1. strontium niobium oxide (Sr2NbO4) (I4/mmm): r²SCAN, from the Fermi surface mean plasma frequency 2.95 eV
2. B20 ReSi: r²SCAN, from the Fermi surface mean plasma frequency 3.66 eV
3. Ca-Au-Al compound CaAu4Al2 (I4/mmm): r²SCAN, from the Fermi surface mean plasma frequency 5.64 eV
4. Zr4In2N (I41/amd): r²SCAN, from the Fermi surface mean plasma frequency 1.90 eV
5. scandium sulfide (Sc2S) (P4/nmm): r²SCAN, from the Fermi surface mean plasma frequency 2.85 eV
6. zirconium platinum nitride (Zr4Pt2N) (Fd-3m): r²SCAN, from the Fermi surface mean plasma frequency 1.03 eV
7. CaCuGe (P-6m2): r²SCAN, from the Fermi surface mean plasma frequency 5.22 eV
8. MgAuZn (Cmcm): r²SCAN, from the Fermi surface mean plasma frequency 7.01 eV
9. InNb2S4 (Imm2): r²SCAN, from the Fermi surface mean plasma frequency 2.24 eV
10. Zr4GeSb7 (Pm): r²SCAN, from the Fermi surface mean plasma frequency 2.52 eV
11. Pd-Au-Ga compound Pd4Au3Ga (P4/mmm): r²SCAN+rVV10, from the Fermi surface mean plasma frequency 6.10 eV
12. ZrNiB4 (Cmmm): r²SCAN, from the Fermi surface mean plasma frequency 3.46 eV
13. hafnium gallium antimonide (Hf2GaSb3) (P-4m2): r²SCAN, from the Fermi surface mean plasma frequency 4.10 eV
14. Ca-Bi compound CaBi2 (Cmcm): r²SCAN+rVV10, from the Fermi surface mean plasma frequency 4.95 eV
15. titanium boride (TiB) (Pnma): r²SCAN, from the Fermi surface mean plasma frequency 4.45 eV
16. Ti-Ni-Zn compound TiNi4Zn3 (Pmma): r²SCAN, from the Fermi surface mean plasma frequency 3.50 eV
17. InNb2O6 (C2/m): r²SCAN, from the Fermi surface mean plasma frequency 1.56 eV
18. Cu-Au-Al compound Cu4Au3Al2 (P-1): r²SCAN, from the Fermi surface mean plasma frequency 6.93 eV
19. rock-salt TiC (Fm-3m): r²SCAN, from the Fermi surface mean plasma frequency 3.89 eV
20. W2GeAs3 (P-4m2): r²SCAN, from the Fermi surface mean plasma frequency 3.97 eV
21. 1T'-TaTe2 (C2/m): r²SCAN, from the Fermi surface mean plasma frequency 2.36 eV [measured: plasma energy 2.83 eV (in the basal plane, 300 K, ab-plane reflectance)]
22. Sc2BiSe (R-3m): r²SCAN+rVV10, from the Fermi surface mean plasma frequency 3.70 eV
23. LaGeBi (Cmcm): r²SCAN+rVV10, from the Fermi surface mean plasma frequency 4.71 eV
24. Ru-Ir compound RuIr3 (I4/mmm): r²SCAN, from the Fermi surface mean plasma frequency 9.85 eV